First-principles data

K6H2ICl3 (space group No. 12) by HSE06 → computed least direct gap 4.78 eV, computed band gap with spin-orbit coupling 4.69 eV, computed least direct gap with spin-orbit coupling 4.77 eV
Na2MnU2(C2O4)6·4H2O (space group No. 2) by HSE06 → computed least direct gap 3.09 eV
ordered Zr0.5Ti0.5Br2 (space group No. 8) by r2SCAN+U+rVV10 → computed least direct gap 0.81 eV
SrSnBr4 (space group No. 12) by r2SCAN+rVV10 → computed least direct gap 2.86 eV, computed band gap with spin-orbit coupling 2.61 eV
CsPbVSe4 (space group No. 11) by r2SCAN+rVV10 → computed least direct gap 1.43 eV, computed band gap with spin-orbit coupling 1.37 eV
C18H48Si4Sn (space group R3) by HSE06 → computed least direct gap 5.44 eV, computed band gap with spin-orbit coupling 5.30 eV, computed least direct gap with spin-orbit coupling 5.36 eV
Cs2RbIn9 (space group No. 119) by HSE06 → computed least direct gap 0.39 eV, computed band gap with spin-orbit coupling 0.24 eV, computed least direct gap with spin-orbit coupling 0.37 eV
Rb4CoO4 (space group No. 137) by r2SCAN+U → computed least direct gap 2.18 eV
Cd2SiTe4 (space group No. 121) by r2SCAN+rVV10 → computed least direct gap 1.99 eV, computed band gap with spin-orbit coupling 1.71 eV
TlAg2NiF8 (space group P2/m) by HSE06 → computed least direct gap 0.51 eV, computed band gap with spin-orbit coupling 0.51 eV
CuCoAs2O7 (space group P1) by HSE06 → computed least direct gap 2.72 eV
PbTa4O11 (space group No. 155) by HSE06 → computed least direct gap 4.59 eV, computed band gap with spin-orbit coupling 4.48 eV, computed least direct gap with spin-orbit coupling 4.52 eV; vs observed: PbTa4O11 (R3): band gap 3.8 eV (powder)
MgZn2(AsO4)2 (space group P21/c) by HSE06 → computed least direct gap 5.02 eV, computed band gap with spin-orbit coupling 4.88 eV
AgRhO2 (space group No. 194) by HSE06 → computed least direct gap 2.46 eV, computed band gap with spin-orbit coupling 2.11 eV; vs observed: AgRhO2 (R-3m): band gap 1.7 eV (powder, diffuse reflectance)
Tl2SmTbS4 (space group No. 10) by HSE06 (remark: 4f levels left out) → computed least direct gap 2.28 eV, computed band gap with spin-orbit coupling 2.10 eV, computed least direct gap with spin-orbit coupling 2.26 eV
PbSc2S4 (space group No. 62) by HSE06 → computed least direct gap 2.61 eV, computed band gap with spin-orbit coupling 2.19 eV, computed least direct gap with spin-orbit coupling 2.56 eV
LaYCl6 (space group No. 148) by HSE06 → computed least direct gap 6.11 eV, computed band gap with spin-orbit coupling 5.90 eV
SrY2PtO5 (space group No. 127) by HSE06 → computed least direct gap 4.28 eV, computed band gap with spin-orbit coupling 4.01 eV, computed least direct gap with spin-orbit coupling 4.10 eV
IrSbS (space group No. 14) by HSE06 → computed least direct gap 1.83 eV, computed band gap with spin-orbit coupling 1.34 eV, computed least direct gap with spin-orbit coupling 1.75 eV
Ag6OF4 (space group Cc) by HSE06 → computed least direct gap 1.25 eV, computed band gap with spin-orbit coupling 1.02 eV
Tc(CO)3(OH)·H2O (space group I-4) by HSE06 → computed least direct gap 4.20 eV, computed band gap with spin-orbit coupling 4.17 eV
CsKTe5 (space group No. 8) by HSE06 → computed least direct gap 1.14 eV, computed band gap with spin-orbit coupling 0.78 eV, computed least direct gap with spin-orbit coupling 1.07 eV
C3H3AgN2O3S (space group No. 14) by HSE06 → computed least direct gap 5.11 eV, computed band gap with spin-orbit coupling 4.91 eV
GdYbS3 (space group No. 63) by HSE06 → computed least direct gap 1.70 eV
Pa2IBr8 (space group No. 12) by HSE06 → computed least direct gap 0.82 eV
Cs2HgPo (space group No. 225) by HSE06 → computed least direct gap 2.47 eV, computed band gap with spin-orbit coupling 1.67 eV, computed least direct gap with spin-orbit coupling 1.86 eV
Sr2Ag3US6 (space group No. 12) by HSE06 → computed least direct gap 1.97 eV
Cu3InTiSe4 (space group No. 11) by HSE06 → computed least direct gap 2.18 eV, computed band gap with spin-orbit coupling 1.83 eV
Mg2SeBr2 (space group No. 166) by HSE06 → computed least direct gap 4.25 eV, computed band gap with spin-orbit coupling 3.87 eV, computed least direct gap with spin-orbit coupling 4.10 eV
ordered Cs0.5K0.5Au (space group No. 38) by HSE06 → computed least direct gap 0.28 eV, computed band gap with spin-orbit coupling 0.11 eV, computed least direct gap with spin-orbit coupling 0.19 eV
K2NaInCl4 (space group No. 10) by HSE06 → computed least direct gap 4.07 eV, computed band gap with spin-orbit coupling 3.87 eV
Sr2AsI (space group No. 166) by HSE06 → computed least direct gap 2.27 eV, computed band gap with spin-orbit coupling 2.01 eV, computed least direct gap with spin-orbit coupling 2.24 eV